Simulation summary

* Tl3B2Ta2NbO12 [Amm2]: DFT (PBEsol) average volume per atom 13.4 Å^3/atom
* scandium oxyfluoride [R-3m]: DFT (PBEsol) average volume per atom 10.7 Å^3/atom; vs measured: ScOF (P21/c): volume = 11.46 Å³/atom (diffraction)
* W4Hf3Si5 [Cm]: PET-MAD-S 1.6 (machine-learned potential) average volume per atom 16.5 Å^3/atom
* W2MoN3 [P-6m2], +1% biaxial strain in the (0001) plane: DFT (PBE) average volume per atom 10.5 Å^3/atom
* Nb2WCN2 [Pm]: DFT (PBEsol) average volume per atom 11.2 Å^3/atom
* In2AlAsSb2 [P3m1], +1% biaxial strain in the (0001) plane: DFT (PBEsol) average volume per atom 31.1 Å^3/atom
* Cu2PbPAs [P4mm]: PET-OMat-S (machine-learned potential) average volume per atom 21.2 Å^3/atom
* β-TiPt: AM05 average volume per atom 15.4 Å^3/atom; vs measured: volume = 16.26 Å³/atom (diffraction)
* Sr2Hf2SiCl5 [Immm]: DFT (PBEsol) average volume per atom 23.5 Å^3/atom
* Ag2In2Sn [Cm], +1% biaxial strain parallel to (100): DFT (PBEsol) average volume per atom 21.4 Å^3/atom
* AuCuSn2 [R-3], +1% biaxial strain in the (0001) plane: PET-MAD-S 1.6 (machine-learned potential) average volume per atom 21.1 Å^3/atom
* MgZn5S6 [P3m1]: revPBE average volume per atom 21.2 Å^3/atom
* CsGaS2-mC16 [C2/c], +1% uniaxial strain along [010]: PET-OMat-S (machine-learned potential) average volume per atom 33.3 Å^3/atom; vs measured: unstrained CsGaS2 (C2/c): volume = 30.83 Å³/atom (diffraction)
* CsBa [C2/m], uniaxially strained by -0.5% along [010]: PET-MAD-S 1.6 (machine-learned potential) average volume per atom 85.3 Å^3/atom
* FePdNi2 [R3m]: EAM (force field) average volume per atom 12.2 Å^3/atom
* Co2NiCu2 [P3m1], uniaxially strained by -1.5% along [0001]: DFT (PBEsol) average volume per atom 10.7 Å^3/atom